The (100) facet of tetragonal yttrium nickel silicide YNi₂Si₂ (I4/mmm, no. 139) (t_film = 4.0 Å) was studied in PW91, where its DOS near EF (about ±0.2 eV) equals 0.795 states/eV per atom.

Within PBEsol, the (110) facet of tetragonal ordered Zr₀.₂₅Ti₀.₇₅N (P4/mmm, no. 123) (t_film = 6.5 Å) is found to have a DOS near EF (about ±0.2 eV) of 0.371 states/eV per atom.

Within RPBE, tetragonal barium platinum silicide BaPtSi₃ (I4mm, no. 107) is found to have a DOS near EF (about ±0.2 eV) of 0.331 states/eV per atom.

Within LDA, the (11-20) facet of hexagonal vanadium molybdenum nitride VMoN₂ (P6₃/mmc, no. 194) (t_film = 6.9 Å) is found to have a DOS near EF (about ±0.2 eV) of 0.611 states/eV per atom.

The (111) facet of CaF2-type Al₂Pt (t_film = 13.6 Å) was studied in PBEsol, where its DOS near EF (about ±0.2 eV) equals 0.459 states/eV per atom.

Within LDA, the (001) facet of monoclinic Co-Al compound Co₂Al₅ (C2/m, no. 12) (t_film = 11.9 Å) is found to have a DOS near EF (about ±0.2 eV) of 0.487 states/eV per atom.

The (001) facet of tetragonal Ti₃CN₂ (I4/mmm, no. 139) (t_film = 19.1 Å) was studied in PBEsol, where its DOS near EF (about ±0.2 eV) equals 0.345 states/eV per atom.

Within r2SCAN, the (100) surface of LaPd2Sb2 (P4/nmm) (7.0 Å film) (remark: doubtful) is found to have a DOS near EF (about ±0.2 eV) of 0.487 states/eV per atom.

Within PBE, Pd (Fm-3m) is found to have a DOS near EF (about ±0.2 eV) of 2.223 states/eV per atom and an avg. Fermi velocity vF of 2.763 10⁵ m/s.

PtPdSi2 (Pmc21) was studied in PBE, where its DOS near EF (about ±0.2 eV) equals 0.239 states/eV per atom.

tetragonal Ru-Ir compound RuIr (P4/mmm, no. 123) was studied in PBE, where its DOS near EF (about ±0.2 eV) equals 0.893 states/eV per atom and its avg. Fermi velocity vF equals 7.064 10⁵ m/s.

Within r2SCAN, the (10-10) surface of Cu2Al3 (P-3m1) (14.4 Å film) (remark: doubtful: the k-mesh, or the interpolation on it, may be too coarse) is found to have a DOS near EF (about ±0.2 eV) of 0.303 states/eV per atom.

Within PBEsol, the (010) facet of orthorhombic Co₂W₂BP (Pmn2₁, no. 31) (t_film = 11.7 Å) is found to have a DOS near EF (about ±0.2 eV) of 0.834 states/eV per atom.

Within PBE, the (001) facet of fcc Fe (Fm-3m, no. 225) (t_film = 5.2 Å) (remark: not the ground state) is found to have a DOS near EF (about ±0.2 eV) of 0.951 states/eV per atom, a spin polarization near the Fermi level of -40.81 % and a largest atomic spin magnetic moment of 2.680 Bohr magnetons.

Within r2SCAN, the (010) surface of Mg2Bi (Amm2) (5.3 Å film) is found to have a DOS near EF (about ±0.2 eV) of 0.391 states/eV per atom.

Within RPBE, the (10-10) facet of hcp Co (P6₃/mmc, no. 194) (t_film = 8.5 Å) is found to have a DOS near EF (about ±0.2 eV) of 0.941 states/eV per atom, a spin polarization near the Fermi level of -68.27 % and a largest atomic spin magnetic moment of 1.790 Bohr magnetons.

The (11-20) facet of rhombohedral Ti-Cr-Fe-Ni compound Ti₄CrFe₂Ni (R3m, no. 160) (t_film = 4.2 Å) was studied in PBE (remark: doubtful), where its DOS near EF (about ±0.2 eV) equals 1.435 states/eV per atom.

Within r2SCAN, the (111) facet of cubic iron germanide Fe₃Ge (Pm-3m, no. 221) (t_film = 8.4 Å) is found to have a DOS near EF (about ±0.2 eV) of 0.716 states/eV per atom, a spin polarization near the Fermi level of -34.33 % and a largest atomic spin magnetic moment of 2.792 Bohr magnetons.

tetragonal magnesium manganese germanide MgMnGe (P4/nmm, no. 129) was studied in PBEsol, where its DOS near EF (about ±0.2 eV) equals 0.535 states/eV per atom, its spin polarization near the Fermi level equals -16.66 % and its largest atomic spin magnetic moment equals 2.024 Bohr magnetons. As measured, it has an ordered moment of 3.3 μB (powder, for Mn, 2 K, neutron diffraction).

Within r2SCAN, the (110) facet of cubic Sc-Ta-Fe compound ScTaFe₂ (Fm-3m, no. 225) (t_film = 8.6 Å) (remark: doubtful) is found to have a DOS near EF (about ±0.2 eV) of 0.869 states/eV per atom.

Within r2SCAN, the (110) surface of W (Im-3m) (8.9 Å film) is found to have a DOS near EF (about ±0.2 eV) of 0.654 states/eV per atom.

Within PBEsol, rhombohedral Ni-Cu compound NiCu₄ (R-3m, no. 166) is found to have a DOS near EF (about ±0.2 eV) of 0.471 states/eV per atom.

The (110) facet of L10 FeNi (P4/mmm, no. 123) (t_film = 8.9 Å) was studied in WC, where its DOS near EF (about ±0.2 eV) equals 0.906 states/eV per atom, its spin polarization near the Fermi level equals -61.18 % and its largest atomic spin magnetic moment equals 2.951 Bohr magnetons.

A thin film exposing the (010) face of Ti-Al compound TiAl₂ (thickness ≈ 12 Å, Co substituted for the outermost Al) was studied in PBEsol, where its DOS near EF (about ±0.2 eV) equals 0.957 states/eV per atom.

The (0001) facet of hexagonal close-packed Lu (t_film = 10.7 Å) was studied in PBEsol, where its DOS near EF (about ±0.2 eV) equals 2.181 states/eV per atom.

Within LDA, tetragonal ordered Hf₀.₅Zr₀.₅C (P4/mmm, no. 123) is found to have a DOS near EF (about ±0.2 eV) of 0.143 states/eV per atom.

Within LDA, the (100) surface of PdNiSi2 (Pmn21) (6.8 Å film) is found to have a DOS near EF (about ±0.2 eV) of 0.418 states/eV per atom.

Within PBE, the (010) facet of orthorhombic LiBC₅ (Amm2, no. 38) (t_film = 3.8 Å) is found to have a DOS near EF (about ±0.2 eV) of 0.174 states/eV per atom.

trigonal GaInNSb (P3m1, no. 156) was studied in LDA, where its DOS near EF (about ±0.2 eV) equals 0.217 states/eV per atom.

orthorhombic Ag-Cu-Sn compound Ag₂CuSn (Pmn2₁, no. 31) was studied in r2SCAN, where its DOS near EF (about ±0.2 eV) equals 0.255 states/eV per atom.

The (0001) facet of hexagonal TaSi₂ (t_film = 10.9 Å) was studied in LDA, where its DOS near EF (about ±0.2 eV) equals 0.714 states/eV per atom.

Within r2SCAN, a thin film exposing the (10-10) face of gold sulfide AuS (with a thickness of about 10 Å) is found to have a DOS near EF (about ±0.2 eV) of 0.670 states/eV per atom.